Computed values

intermetallic Sc$_{2}$PtAg in No. 123 by SOGGA => average volume per atom 18.1 Å3/atom
MgTi$_{2}$CSn in No. 123 by BEEF-vdW => average volume per atom 15.9 Å3/atom
intermetallic AgPd in No. 141 by DFT (PBEsol) => average volume per atom 15.5 Å3/atom
Ti$_{3}$ZrB$_{2}$S$_{2}$ in No. 156 by r2SCAN meta-GGA => average volume per atom 14.1 Å3/atom
intermetallic InZr$_{3}$ in No. 139 by PET-MAD-S 1.6 (machine-learned potential) => average volume per atom 22.4 Å3/atom; vs lab value: InZr3 (Pm-3m): volume = 22.18 Å³/atom (diffraction)
RbYS$_{2}$ (rubidium yttrium sulfide) in No. 194, +0.75% biaxial strain in the (10-10) plane by DFT (PBEsol) => average volume per atom 26.6 Å3/atom; vs lab value: unstrained RbYS2 (R-3m): volume = 26.95 Å³/atom (302 K, diffraction)
InHgPTe in No. 160, +3% biaxial strain in the (10-10) plane by r2SCAN meta-GGA => average volume per atom 31.1 Å3/atom
WSi$_{2}$C$_{3}$ in No. 44, +0.75% uniaxial strain along [001] by HSE06 hybrid DFT => average volume per atom 11.2 Å3/atom
Cu$_{2}$PS$_{4}$ in No. 121, +1.2% biaxial strain in the (001) plane by r2SCAN meta-GGA => average volume per atom 19.5 Å3/atom
CdAt$_{2}$ in No. 166, at 1.5 GPa by PET-MAD-S 1.6+D3(BJ) (machine-learned potential) => average volume per atom 35.3 Å3/atom
InTi$_{4}$C$_{2}$As in No. 187 by HSE06 hybrid DFT => average volume per atom 14.0 Å3/atom
ZrTi2AgN in P4/mmm, No. 123, -1% uniaxial strain along [110] by PET-OMAD-S (machine-learned potential) => average volume per atom 14.9 Å3/atom
intermetallic Ca$_{2}$Ag$_{3}$ in No. 164 by r2SCAN meta-GGA => average volume per atom 26.2 Å3/atom
Ru (ruthenium) by DFT (PBEsol) => average volume per atom 13.3 Å3/atom; vs lab value: volume = 13.55 Å³/atom (diffraction)
intermetallic Ti$_{2}$Rh in No. 139 by SCAN+rVV10 => average volume per atom 15.0 Å3/atom
BeCu$_{2}$SnTe$_{4}$ (beryllium copper tin telluride) in No. 121 by r2SCAN meta-GGA => average volume per atom 27.0 Å3/atom